First-principles data

| Crystal | Symmetry | Case | Method | Crystal cohesive energy [eV per atom] | experiment |
|---|---|---|---|---|---|
| MnPd | #221 | - | r²SCAN+rVV10 | 4.50 | - |
| fluorite-type mercuric fluoride | - | r2SCAN-optimized structure | AFQMC | 2.37 | cohesive energy 2.25 eV per atom (heats of formation) |
| LuNi | #62 | - | DFT (r2SCAN) | 4.94 | - |
| LaCoGe3 | #107 | - | r²SCAN+rVV10 | 4.88 | - |
| defect chalcopyrite cadmium indium telluride | #82 | - | DFT (r2SCAN) | 2.65 | - |
| Na3Li(SO4)2·6H2O | R3c | - | r²SCAN+rVV10 | 3.96 | - |
| Ni2P | P-62m | - | DFT (r2SCAN) | 4.72 | - |
| Heusler Ni2TiIn | - | - | DFT (r2SCAN) | 4.45 | - |
| BaSnS2 | #14 | - | DFT (r2SCAN) | 4.29 | - |
| rock-salt BaS | Fm-3m | - | DFT (r2SCAN) | 4.92 | cohesive energy 918 kJ/mol, or 4.76 eV per atom (heats of formation) |
| La3Si2 | P4/mbm | - | DFT (r2SCAN) | 4.93 | - |
| LaAu | Pnma | - | r²SCAN+rVV10 | 4.89 | - |
| beryllium silicate | #148 | - | DFT (r2SCAN) | 6.36 | - |
| Na2ZnSn2S6 | #43 | - | DFT (r2SCAN) | 3.39 | - |
| C15 LuRh2 | Fd-3m | - | r²SCAN+rVV10 | 6.20 | - |
| A15 Cr3Ga | Pm-3n | on the r2SCAN structure | RPA | 3.34 | - |
| cubic barium stannate | #221 | - | r²SCAN+rVV10 | 5.41 | - |
| hcp hafnium | #194 | - | DFT (r2SCAN) | 6.36 | cohesive energy 619.2 kJ/mol (enthalpy of atomisation) |
| cubic Cs2KMnF6 | - | - | r²SCAN+rVV10 | 4.22 | - |
| magnesium plumbide | #225 | - | r²SCAN+rVV10 | 2.40 | - |
| MgS | F-43m | - | DFT (r2SCAN) | 3.98 | MgS (Fm-3m): cohesive energy 4.04 eV per atom (with the zero-point energy taken out) |
| fcc calcium | - | - | DFT (r2SCAN) | 2.09 | cohesive energy 42.6 kcal/mol, or 1.85 eV per atom (298 K) |
| nickel orthovanadate | #64 | - | DFT (r2SCAN) | 5.49 | - |
| CrB-type nickel monoboride | - | - | r²SCAN+rVV10 | 5.86 | - |
| antifluorite lithium telluride | - | r2SCAN-optimized structure | AFQMC | 3.12 | cohesive energy 2.97 eV per atom (heats of formation) |
| rocksalt vanadium nitride | #225 | - | r²SCAN+rVV10 | 6.16 | cohesive energy 6.395 eV per atom (NaCl type) |
| Ba4Ga4SnSe12 | #114 | - | r²SCAN+rVV10 | 4.11 | - |
| Cr2GeC MAX phase | P63/mmc | - | DFT (r2SCAN) | 4.65 | - |
| LiSrAlF6 | P-31c | - | DFT (r2SCAN) | 5.21 | - |
| zabuyelite (lithium carbonate) | - | r2SCAN-optimized structure | RPA | 4.94 | - |
| scandium chloride | #148 | - | r²SCAN+rVV10 | 4.55 | cohesive energy 4.45 eV per atom (heats of formation) |
| sodium metaborate | #167 | r2SCAN-optimized structure | diffusion Monte Carlo | 5.65 | - |